Calculated properties

Task: estimate the DFT-r2SCAN result for rhombohedral Pt2KSe3 (#166).
Answer: atomic volume 25.7 Å^3/atom

Q: What does r²SCAN+SOC give for tetragonal Bi2SnZn (#122)?
A: The atomic volume is 35.1 Å^3/atom.

Q: What does HISS give for trigonal OsMn2C6As6 (#162)?
A: The atomic volume is 22.7 Å^3/atom.

Task: estimate the DFT-PBEsol result for Tl2SnPbTe3 (Cm).
Answer: atomic volume 33.3 Å^3/atom

Task: estimate the MACE-MPA-0 (machine-learned potential) result for monoclinic ordered Cd0.25Zn0.75Se0.75Te0.25 (#8) (-1.5% uniaxial strain along [001]).
Answer: atomic volume 26.6 Å^3/atom

Task: estimate the MACE-MPA-0+D3(BJ) (machine-learned potential) result for orthorhombic MgBa2O3 (#71).
Answer: atomic volume 17.1 Å^3/atom

Task: estimate the MS0 result for orthorhombic Cu2Mg2Sr (#69).
Answer: atomic volume 22.1 Å^3/atom

Q: What does DFT-PBEsol give for orthorhombic ordered Hg0.5Zn0.5S0.5Te0.5 (#24) (+0.75% uniaxial strain along [001])?
A: The atomic volume is 26.3 Å^3/atom.

Task: estimate the SevenNet-l3i5 (machine-learned potential) result for cubic Li2ZrY (#225).
Answer: atomic volume 22.4 Å^3/atom

Task: estimate the DFT-PBEsol result for orthorhombic Zn2BeS2Te (#44).
Answer: atomic volume 20.1 Å^3/atom

Q: What does rigid-ion Morse (force field) give for orthorhombic MgBaO2 (#62)?
A: The atomic volume is 15.8 Å^3/atom.

Task: estimate the DFT (LDA) result for CuAu-ordered Ga0.5Al0.5N.
Answer: atomic volume 10.9 Å^3/atom

Task: estimate the DFT-r2SCAN result for orthorhombic Sc2Se2S (#71).
Answer: atomic volume 23.2 Å^3/atom

Task: estimate the r²SCAN+rVV10 result for tetragonal PbSnIn2 (#119) (+2% uniaxial strain along [010]).
Answer: atomic volume 27.5 Å^3/atom

Task: estimate the SCAN result for cubic Cd2Pt (#225).
Answer: atomic volume 21.1 Å^3/atom

In the lab, NO2 (P21/c) at ambient pressure shows a volume of 13.54 Å³/atom (228 K, diffraction).
Task: estimate the HSE06+D3 result for monoclinic nitrogen(IV) oxide (#14) (at 4 GPa).
Answer: atomic volume 10.8 Å^3/atom